A (10-10)-oriented surface of Pt<sub>2</sub>Al<sub>3</sub> (space group #164) (3.6 Å thick layer) was studied in GGA-PBEsol, where its average nearest-neighbor distance ⟨d<sub>NN</sub>⟩ equals 2.461 Å, its distance between the top and bottom atomic planes of the slab equals 2.310 Å and its smallest interatomic separation equals 2.441 Å. Within GGA-PBEsol, Fe3Sn (space group Fm-3m) is found to have a D(E) averaged from about 0.2 eV below to about 0.2 eV above E<sub>F</sub> of 0.846 states/eV per atom, a Fermi velocity averaged over the Fermi surface of 3.336 10⁵ m/s, a degree of spin polarisation around E<sub>F</sub> of -33.00 %, a G<sub>VRH</sub> of 49.92 GPa, an E<sub>VRH</sub> of 136.5 GPa and a single-crystal elastic constant C11 of 188.7 GPa. A sheet of Pt4SSe7 (space group Pm) (1 layer) was studied in r²SCAN+D3(BJ), where its ΔE<sub>f</sub> equals -0.3 eV/atom. Within GGA-PBEsol, O substituting for N (next to 3 Al and 3 Y) in YScAl2N4 (space group R-3m) (1 in 16) is found to have a calculated width of the largest electronic gap close to E<sub>F</sub> of 0.505 eV and a calculated energy separation between the highest filled and lowest empty states of 0.000 eV. Within BLYP, a (110)-oriented surface of C1b MnPtSb (11.0 Å thick layer) is found to have a vacuum work function of 4.1 eV. Within r²SCAN+rVV10, SbNbS<sub>4</sub> (space group #156) is found to have a D(E) averaged from about 0.4 eV below to about 0.4 eV above E<sub>F</sub> of 0.517 states/eV per atom. A (110)-oriented surface of TiNi<sub>2</sub>Al (space group #225) (8.3 Å thick layer) was studied in GGA-PBE, where its D(E) averaged from about 0.2 eV below to about 0.2 eV above E<sub>F</sub> equals 0.740 states/eV per atom. Within r²SCAN+D3(BJ), a two-dimensional structure of GaS (space group #166) (1-layer slab) is found to have an electron affinity (EA) of 3.5 eV. A (11-20)-oriented surface of K<sub>4</sub>ZnPAs (space group #160) (8.5 Å thick layer) was studied in GGA-PBEsol, where its average nearest-neighbor distance ⟨d<sub>NN</sub>⟩ equals 2.774 Å, its distance between the top and bottom atomic planes of the slab equals 5.713 Å and its smallest interatomic separation equals 2.192 Å. Pt<sub>2</sub>GeCO<sub>2</sub> (space group #7) was studied in GGA-PBEsol, where its unit cell dimension a equals 5.271 Å, its b lattice parameter equals 5.410 Å, its c-axis length equals 5.304 Å, its mass per unit volume equals 11.15 g/cm3, its average nearest-neighbor distance ⟨d<sub>NN</sub>⟩ equals 1.744 Å and its lattice angle β of the conventional cell equals 93.62 °. A neutral Ga vacancy in In3GaSe4 (space group P3m1) (32-atom cell) was studied in LDA (remark: doubtful), where its total spin moment m<sub>s</sub> of the cell equals 0.000 Bohr magnetons and its highest spin moment of any atom equals 0.000 Bohr magnetons. Within GGA-PBEsol, a substitutional Ga impurity at the Mn site in MnAl<sub>2</sub>Te<sub>4</sub> (space group #42) (1 out of 4) (remark: doubtful: the moment doesn't fit the electron count, so bands are partly filled on this k-mesh) is found to have a total spin moment m<sub>s</sub> of the cell of 4.623 Bohr magnetons and a highest spin moment of any atom of 4.029 Bohr magnetons. Within MACE-MPA-0 (machine-learned potential), ordered In<sub>0.5</sub>Ga<sub>0.25</sub>Al<sub>0.25</sub>Sb<sub>0.125</sub>As<sub>0.875</sub> (space group #38) is found to have a G<sub>VRH</sub> of 24.67 GPa, an E<sub>VRH</sub> of 64.56 GPa, a maximum zone-centre vibrational frequency of the computational cell of 313.1 cm-1 and an excess enthalpy over a mechanical mixture of Pmm2 In<sub>2</sub>GaAlSb<sub>4</sub> and Pmm2 In<sub>2</sub>GaAlAs<sub>4</sub> of 6.078 meV per atom. Within GGA-PBEsol, a neutral Sn vacancy (site 2 of 2) in Au<sub>3</sub>Ag<sub>3</sub>Sn<sub>2</sub> (space group #187) (24-atom supercell) is found to have a mean radial displacement of the defect's first coordination shell (positive outward) of -0.081 Å and a maximum host-atom displacement of 0.129 Å. A neutral Cr vacancy in TiCrC<sub>2</sub> (space group #166) (28-atom supercell) was studied in r²SCAN, where its D(E) averaged from about 0.4 eV below to about 0.4 eV above E<sub>F</sub> equals 0.467 states/eV per atom. ordered In<sub>0.5</sub>Al<sub>0.5</sub>P<sub>0.75</sub>As<sub>0.25</sub> (space group #38) was studied in r²SCAN, where its mean atomic volume equals 24 Å³/atom. SrCaAu4O8 (space group I-4) was studied in WC (remark: doubtful: it includes the strain energy of another functional's geometry), where its excess enthalpy over a mechanical mixture of I41/a SrAu<sub>2</sub>O<sub>4</sub> and I41/a CaAu<sub>2</sub>O<sub>4</sub> equals 3.121 meV per atom. Within PET-OMat-S (machine-learned potential), MgHgZn2S4 (space group P3m1) is found to have a single-crystal elastic constant C44 of 19.80 GPa, a ν<sub>H</sub> of 0.326, a polycrystalline longitudinal elastic wave velocity v<sub>l</sub> of 4.486 km s⁻¹, a polycrystalline shear wave velocity of 2.277 km s⁻¹ and a θ<sub>D</sub> from elastic constants of 269.1 K. Within HSE, a (110)-oriented surface of Al<sub>3</sub>Sb<sub>2</sub>P (space group #36) (12.5 Å thick layer) is found to have a calculated E<sub>g</sub> (direct) of 1.945 eV. The (110) surface of Pb4TeSSe2 (space group P4mm) (6.1 Å film) was studied in GGA-PBEsol, where its surface energy per unit area equals 0.2 J m⁻². A (001)-oriented surface of MnP-type PtSi (8.9 Å thick layer) was studied in GGA-PBE (remark: doubtful: it includes the strain energy of another functional's geometry), where its surface energy per unit area equals 1.6 J m⁻². A two-dimensional structure of SiC (space group #187) (3L) was studied in r²SCAN+rVV10, where its average nearest-neighbor distance ⟨d<sub>NN</sub>⟩ equals 1.777 Å, its height difference Δz between the highest and lowest atoms equals 6.916 Å and its average spacing between neighboring layers equals 3.452 Å. hexagonal VSi<sub>2</sub> was studied in LDA, where its D(E) averaged from about 0.2 eV below to about 0.2 eV above E<sub>F</sub> equals 0.595 states/eV per atom. Within HSE06@PBE, a two-dimensional structure of ordered SnSe<sub>0.25</sub>S<sub>0.75</sub> (space group #6) (2L) is found to have a calculated E<sub>g</sub> (direct) of 1.357 eV. In experiments on SnSe0.25S0.75 (alloy, orthorhombic, Pnma), the smallest direct gap is 1.2 eV (film, UV-Vis transmission). A (11-20)-oriented surface of ZnInAlO<sub>4</sub> (space group #160) (6.6 Å thick layer) was studied in SevenNet-l3i5 (machine-learned potential), where its surface energy per unit area equals 1.0 J m⁻². Within MACE-MPA-0 (machine-learned potential), a neutral Al vacancy (site 1 of 6) in ordered AlAs<sub>0.5</sub>Sb<sub>0.5</sub> (space group #1) (pure-element reservoirs, 24-atom supercell) is found to have a formation energy E<sub>f</sub> of 2.2 eV. Within PBEsol+D3, a neutral Cd vacancy (site 2 of 2) in ordered Mg<sub>0.25</sub>Cd<sub>0.5</sub>Zn<sub>0.25</sub>Se (space group #82) (pure-element reservoirs, 32-atom supercell) (remark: doubtful: it includes the strain energy of another functional's geometry) is found to have a formation energy E<sub>f</sub> of 3.8 eV. Within GGA-PBE, a (001)-oriented surface of orthorhombic IrSi (6.3 Å thick layer) is found to have a vacuum work function of 4.8 eV. As measured, IrSi (Pnma) has a work function of 5.08 eV (photoemission in UHV). The (11-20) surface of ferroelectric LiTaO3 (space group R3c) (10.4 Å film) was studied in TPSS, where its valence band maximum below the vacuum level equals 6.7 eV. cubic KCdF3 (space group Pm-3m) was studied in GGA-PBEsol, where its mean atomic volume equals 17 Å³/atom. In the lab, KCdF3 (Pnma) shows a volume of 16.13 Å³/atom (diffraction). A neutral Fe-on-Ir antisite defect in FeCuIr<sub>4</sub>Se<sub>8</sub> (space group #216) (pure-element reservoirs, 28-atom supercell) was studied in GGA-PBE (remark: not the ground state), where its formation energy E<sub>f</sub> equals 0.3 eV. A (010)-oriented surface of Au<sub>3</sub>Ag (space group #12) (8.6 Å thick layer) was studied in PET-OMat-S (machine-learned potential), where its surface energy per unit area equals 0.9 J m⁻².